Calculated properties

Task: estimate the DFT-PBE result for InGaO3 in R-3 (+2% biaxial strain in the (0001) plane).
Answer: lattice constant a 5.404 angstrom, lattice constant c 14.07 angstrom, crystallographic density D_x 6.510 g cm⁻³, mean nearest-neighbor separation 2.032 angstrom, shortest O–neighbor distance in the first coordination shell 2.002 angstrom and largest O–ligand distance in the first coordination shell 2.317 angstrom

Q: What does DFT (r2SCAN) give for Ti2WTa4C7 in Cm?
A: The lattice constant a is 13.64 angstrom, the b-axis lattice constant is 3.122 angstrom, the lattice constant c is 7.644 angstrom, the crystallographic density D_x is 11.96 g cm⁻³, the mean nearest-neighbor separation is 2.172 angstrom and the lattice angle β of the conventional cell is 112.0 °.

As measured, unstrained MgF2 (sellaite, P42/mnm) has a density of 3.15 g/cm³ (specific gravity). As measured, unstrained MgF2 (tetragonal, P42/mnm) has a = 4.621 Å.
Task: estimate the DFT-PBEsol result for rutile magnesium difluoride in P42/mnm (-3.6% equibiaxial strain in (001)).
Answer: lattice constant a 4.472 angstrom, lattice constant c 3.142 angstrom, crystallographic density D_x 3.293 g cm⁻³, mean nearest-neighbor separation 1.926 angstrom, shortest Mg–neighbor distance in the first coordination shell 1.926 angstrom and largest Mg–ligand distance in the first coordination shell 1.999 angstrom

Q: What does DFT-PBE give for TaZr2TiSi4 in Pmm2?
A: The lattice constant a is 3.755 angstrom, the b-axis lattice constant is 7.602 angstrom, the lattice constant c is 4.673 angstrom, the crystallographic density D_x is 6.519 g cm⁻³ and the mean nearest-neighbor separation is 2.638 angstrom.

Task: estimate the DFT-PBE result for ZrHfGe2O8 in I-4 (-1.5% equibiaxial strain in (001)).
Answer: lattice constant a 4.826 angstrom, lattice constant c 10.79 angstrom, crystallographic density D_x 7.176 g cm⁻³, mean nearest-neighbor separation 1.839 angstrom, shortest Zr–neighbor distance in the first coordination shell 2.123 angstrom and largest Zr–ligand distance in the first coordination shell 2.303 angstrom

Task: estimate the DFT-PBEsol result for ordered AlP0.5As0.5 in R3m (+1.2% equibiaxial strain in (0001)).
Answer: lattice constant a 3.989 angstrom, lattice constant c 19.19 angstrom, crystallographic density D_x 3.012 g cm⁻³, mean nearest-neighbor separation 2.403 angstrom, shortest P–neighbor distance in the first coordination shell 2.372 angstrom and largest P–ligand distance in the first coordination shell 2.415 angstrom

Task: estimate the DFT-PBEsol result for AlGa2InAs4 in Pm ([010] axis strained uniaxially by +1.6%).
Answer: lattice constant a 5.713 angstrom, b-axis lattice constant 4.145 angstrom, lattice constant c 8.176 angstrom, crystallographic density D_x 4.983 g cm⁻³, mean nearest-neighbor separation 2.475 angstrom and shortest As–neighbor distance in the first coordination shell 2.444 angstrom

Task: estimate the DFT-PBE result for CrMo2TiB4 in Amm2 (-1% equibiaxial strain in (100)).
Answer: lattice constant a 6.112 angstrom, b-axis lattice constant 3.087 angstrom, lattice constant c 8.249 angstrom, crystallographic density D_x 7.148 g cm⁻³, mean nearest-neighbor separation 2.045 angstrom and shortest Mo–neighbor distance in the first coordination shell 2.277 angstrom

Q: What does DFT-PBEsol give for CoRh in P-6m2 (+1% equibiaxial strain in (0001))?
A: The lattice constant a is 2.646 angstrom, the lattice constant c is 4.117 angstrom, the crystallographic density D_x is 10.77 g cm⁻³, the mean nearest-neighbor separation is 2.563 angstrom, the shortest Co–neighbor distance in the first coordination shell is 2.563 angstrom and the largest Co–ligand distance in the first coordination shell is 2.646 angstrom.

Q: What does DFT (LDA) give for CoV2S2Se2 in Cm (-0.5% biaxial strain in the (001) plane)?
A: The lattice constant a is 11.97 angstrom, the b-axis lattice constant is 3.209 angstrom, the lattice constant c is 5.836 angstrom, the crystallographic density D_x is 6.312 g cm⁻³, the mean nearest-neighbor separation is 2.289 angstrom and the shortest V–neighbor distance in the first coordination shell is 2.254 angstrom.

In the lab, PbFCl (P4/nmm) at ambient pressure shows a = 4.11, c = 7.246 Å. In the lab, PbFCl (matlockite, P4/nmm) at ambient pressure shows a density of 7.05 g/cm³.
Q: What does DFT (r2SCAN) give for matlockite (PbFCl) in P4/nmm (under 2 GPa pressure)?
A: The lattice constant a is 4.071 angstrom, the lattice constant c is 7.143 angstrom, the crystallographic density D_x is 7.342 g cm⁻³, the mean nearest-neighbor separation is 2.698 angstrom, the shortest Pb–neighbor distance in the first coordination shell is 2.517 angstrom and the largest Pb–ligand distance in the first coordination shell is 2.517 angstrom.

Q: What does DFT-PBE give for a nanosheet of W2NbS5Se?
A: The lattice constant a is 3.273 angstrom, the b-axis lattice constant is 17.02 angstrom, the mean nearest-neighbor separation is 2.436 angstrom, the distance between the outermost atomic planes is 3.294 angstrom, the shortest S–neighbor distance in the first coordination shell is 2.411 angstrom and the largest S–ligand distance in the first coordination shell is 2.484 angstrom.

Q: What does DFT (LDA) give for InAuPd2 in Fm-3m?
A: The lattice constant a is 6.341 angstrom, the crystallographic density D_x is 13.67 g cm⁻³, the mean nearest-neighbor separation is 2.746 angstrom, the shortest In–neighbor distance in the first coordination shell is 2.746 angstrom and the largest In–ligand distance in the first coordination shell is 2.746 angstrom.

As measured, unstrained MoO2 (P21/c) has a density of 6.4 g/cm³ (283 K). As measured, unstrained MoO2 (P42/mnm) has a = 4.847, c = 2.814 Å (diffraction).
Task: estimate the DFT-PBE result for rutile MoO2 in P42/mnm (-3% uniaxial strain along [110]).
Answer: lattice constant a 4.594 angstrom, lattice constant c 3.237 angstrom, crystallographic density D_x 6.222 g cm⁻³, mean nearest-neighbor separation 1.990 angstrom, shortest Mo–neighbor distance in the first coordination shell 1.965 angstrom and largest Mo–ligand distance in the first coordination shell 2.063 angstrom

Task: estimate the DFT (r2SCAN) result for Ti2Cr2AgCuS8 in Imm2 ([100] axis strained uniaxially by +3%).
Answer: lattice constant a 7.301 angstrom, b-axis lattice constant 7.168 angstrom, lattice constant c 9.926 angstrom, crystallographic density D_x 4.013 g cm⁻³, mean nearest-neighbor separation 2.364 angstrom and shortest Ag–neighbor distance in the first coordination shell 2.422 angstrom

Task: estimate the PBE+D3(BJ) result for WNbS3Se in P3m1.
Answer: lattice constant a 3.257 angstrom, lattice constant c 12.11 angstrom, crystallographic density D_x 6.744 g cm⁻³, mean nearest-neighbor separation 2.456 angstrom, shortest S–neighbor distance in the first coordination shell 2.417 angstrom and largest S–ligand distance in the first coordination shell 2.457 angstrom

Task: estimate the DFT (r2SCAN) result for TaZrSi2 in Pmm2 (under 2.5 GPa pressure).
Answer: lattice constant a 4.700 angstrom, b-axis lattice constant 7.563 angstrom, lattice constant c 7.417 angstrom, crystallographic density D_x 8.274 g cm⁻³, mean nearest-neighbor separation 2.614 angstrom and mean Zr-site bond distance (CN = 12) 2.902 angstrom

Task: estimate the DFT-PBEsol result for GaAgCs2Cl6 in P4/mmm.
Answer: lattice constant a 5.054 angstrom, lattice constant c 10.38 angstrom, crystallographic density D_x 4.110 g cm⁻³, mean nearest-neighbor separation 2.657 angstrom, shortest Ag–neighbor distance in the first coordination shell 2.527 angstrom and largest Ag–ligand distance in the first coordination shell 2.527 angstrom

Experimentally, unstrained Ge (4-layer polytype, P63/mmc) has a = 3.99, c = 13.107 Å (powder X-ray diffraction refinement). Experimentally, unstrained Ge (α, Fd-3m) has a density of 5.32 g/cm³.
Q: What does DFT-PBE give for 4H-germanium (-3% equibiaxial strain in (0001))?
A: The lattice constant a is 3.951 angstrom, the lattice constant c is 13.49 angstrom, the crystallographic density D_x is 5.291 g cm⁻³, the mean nearest-neighbor separation is 2.445 angstrom, the shortest Ge–neighbor distance in the first coordination shell is 2.445 angstrom and the largest Ge–ligand distance in the first coordination shell is 2.502 angstrom.

In experiments on Ti2O3 (Pnma), a = 7.825, b = 2.851, c = 8.097 Å (powder, X-ray diffraction, on the paper's own axes). In experiments on unstrained Ti2O3 (α-Al2O3 type, R-3c), the density is 4.58 g/cm³ (296 K, X-ray density).
Q: What does DFT-PBE give for Th2S3-type dititanium trioxide (+2% equibiaxial strain in (001))?
A: The lattice constant a is 8.036 angstrom, the b-axis lattice constant is 2.910 angstrom, the lattice constant c is 8.073 angstrom, the crystallographic density D_x is 5.057 g cm⁻³, the mean nearest-neighbor separation is 2.048 angstrom and the shortest O–neighbor distance in the first coordination shell is 2.009 angstrom.

Task: estimate the DFT (r2SCAN) result for GaAlCu2O4 in Imm2.
Answer: lattice constant a 2.906 angstrom, b-axis lattice constant 22.77 angstrom, lattice constant c 5.049 angstrom, crystallographic density D_x 5.720 g cm⁻³, mean nearest-neighbor separation 1.880 angstrom and shortest Cu–neighbor distance in the first coordination shell 1.857 angstrom

Task: estimate the DFT-PBEsol result for InCuOS in R3m.
Answer: lattice constant a 3.509 angstrom, lattice constant c 16.45 angstrom, crystallographic density D_x 6.430 g cm⁻³ and mean nearest-neighbor separation 2.226 angstrom

Task: estimate the DFT-PBEsol result for a sheet of MoSSe.
Answer: lattice constant a 3.202 angstrom, mean nearest-neighbor separation 2.435 angstrom and distance between the outermost atomic planes 3.224 angstrom

When PtSe2 (P-3m1) is measured, a = 3.73, c = 5.07 Å (CdI2 type, X-ray diffraction) and the density is 9.53 g/cm³.
Task: estimate the PBE+D3(BJ) result for 1T-platinum(IV) selenide in P-3m1.
Answer: lattice constant a 3.772 angstrom, lattice constant c 4.818 angstrom, crystallographic density D_x 9.877 g cm⁻³ and mean nearest-neighbor separation 2.526 angstrom

In experiments on GeSb4Te7 (P-3m1), a = 4.21, c = 23.65 Å (hexagonal) and the density is 6.503 g/cm³ (trigonal, calculated from lattice parameters).
Q: What does rev-vdW-DF2 give for hexagonal GST147 in P-3m1?
A: The lattice constant a is 4.307 angstrom, the lattice constant c is 23.60 angstrom, the crystallographic density D_x is 6.363 g cm⁻³ and the mean nearest-neighbor separation is 3.032 angstrom.

Measurements on KBe2BO3F2 (R32) find a = 4.427, c = 18.744 Å (diffraction) and a density of 2.41 g/cm³ (single crystal).
Task: estimate the DFT-PBE result for KBBF (KBe2BO3F2) in R32.
Answer: lattice constant a 4.459 angstrom, lattice constant c 19.49 angstrom, crystallographic density D_x 2.285 g cm⁻³, mean nearest-neighbor separation 1.612 angstrom, shortest Be–neighbor distance in the first coordination shell 1.545 angstrom and largest Be–ligand distance in the first coordination shell 1.647 angstrom

Q: What does DFT-PBE give for HoCo5Si in P63/mmc?
A: The lattice constant a is 4.716 angstrom and the lattice constant c is 18.83 angstrom.

Task: estimate the DFT-PBEsol result for Nb7Zr in P2/m (-0.75% equibiaxial strain in (100)).
Answer: lattice constant a 2.922 angstrom, b-axis lattice constant 9.168 angstrom, lattice constant c 5.411 angstrom, crystallographic density D_x 8.623 g cm⁻³, mean nearest-neighbor separation 2.781 angstrom and shortest Nb–neighbor distance in the first coordination shell 2.752 angstrom

Q: What does DFT-PBEsol give for SnHfPb2Se6 in P4/mmm (under 2.5 GPa pressure)?
A: The lattice constant a is 7.225 angstrom, the lattice constant c is 5.084 angstrom, the crystallographic density D_x is 7.417 g cm⁻³, the mean nearest-neighbor separation is 2.749 angstrom and the mean Pb-site bond distance (CN = 12) is 3.607 angstrom.

Q: What does DFT-PBEsol give for ordered ZnS0.6Se0.4 in R3m?
A: The lattice constant a is 3.865 angstrom, the lattice constant c is 47.48 angstrom, the crystallographic density D_x is 4.712 g cm⁻³ and the mean nearest-neighbor separation is 2.350 angstrom.

Q: What does DFT-PBEsol give for In3AsSb2 in Imm2?
A: The lattice constant a is 4.515 angstrom, the b-axis lattice constant is 13.54 angstrom, the lattice constant c is 6.364 angstrom, the crystallographic density D_x is 5.660 g cm⁻³ and the mean nearest-neighbor separation is 2.703 angstrom.

Experiment gives As2Se3 (C2/m) a = 13.37, b = 3.73, c = 9.31 Å (powder, diffraction, on the paper's own axes). Experiment gives As2Se3 (amorphous) a density of 4.55 g/cm³.
Task: estimate the PBE+D3(BJ) result for As2Se3 in C2/m.
Answer: lattice constant a 13.24 angstrom, b-axis lattice constant 3.750 angstrom, lattice constant c 9.275 angstrom, crystallographic density D_x 5.611 g cm⁻³, mean nearest-neighbor separation 2.538 angstrom and lattice angle β of the conventional cell 96.04 °